vacancy-ordered double perovskite K2PtBr6 (space group Fm-3m) (+3% biaxial strain in the (001) plane) was studied in HSE06@PBE, where its computed band gap equals 1.77 eV.
ZrTi2N2O (space group I4mm) (+1.5% biaxial strain in the (100) plane) was studied in r2SCAN meta-GGA, where its computed band gap equals 0.00 eV.
SnSiO4 (space group C2) (-2% uniaxial strain along [100]) was studied in HSE06@PBE, where its computed band gap equals 4.65 eV.
KLaTi2O6 (space group No. 38) (+0.5% biaxial strain in the (001) plane) was studied in HSE06 hybrid DFT, where its computed band gap equals 3.35 eV.
Within r2SCAN meta-GGA, KCrP2O7 (space group No. 5) is found to have a computed band gap of 2.86 eV.
Within TPSS, NbCrSi (space group P-62m) (+1.6% uniaxial strain along [11-20]) is found to have a computed band gap of 0.00 eV.
AgLiZnS2 (space group I-4m2) was studied in HSE06@PBE, where its computed band gap equals 1.64 eV.
GeSi2N4 (space group No. 6) (+1.5% uniaxial strain along [010]) was studied in r2SCAN meta-GGA, where its computed band gap equals 4.09 eV.
Within DFT (PBE), LaBiAl2O6 (space group No. 155) (-0.75% biaxial strain in the (0001) plane) is found to have a computed band gap of 2.73 eV.
Within r2SCAN+D3(BJ), NbW3Se8 (space group No. 25) (-2% uniaxial strain along [100]) is found to have a computed band gap of 0.00 eV.
MnTe (space group No. 194) (at 3 GPa) was studied in DFT (PBE), where its computed band gap equals 0.00 eV. When MnTe (P63/mmc) is measured, the band gap is 1.3 eV (roughly, an indirect gap, at liquid-helium temperature, on a bulk sample).
GeSiN2O (space group Cc) was studied in HSE06 hybrid DFT, where its computed band gap equals 5.34 eV.